rutile ZnF2 (P42/mnm) by DFT-PBEsol -> highest phonon at Γ with LO-TO splitting 504 cm⁻¹
SmRh2 (Fd-3m) by MACE-MPA-0 (a learned potential that was trained on PBE), at its own relaxed structure and not DFT's -> energy of formation -0.70 eV/atom; vs lab value: formation enthalpy = -196.5 kJ/mol (direct synthesis calorimetry at 1273 K)
UN (Fm-3m) by SCAN -> lattice constant a 4.829 Å; vs lab value: a = 4.89 Å (rocksalt, 300 K)
FeSO4 (Pnma) by DFT (LDA) -> energy of formation -1.45 eV/atom; vs lab value: FeSO4 (phase not stated): formation enthalpy = -220.5 kcal/mol (298 K)